C6H11I3N2O (P21/c): calculated and measured properties

Volume. Calculations give 15.95 Å³/atom with PET-OMat-S (machine-learned potential), 14.6 Å³/atom with r2SCAN meta-GGA, 16.09 Å³/atom with HSE06 hybrid DFT, 12.59 Å³/atom with DFT-LDA and 14.1 Å³/atom with GGA-PBEsol. Experiment gives 13.64 Å³/atom (150 K, diffraction).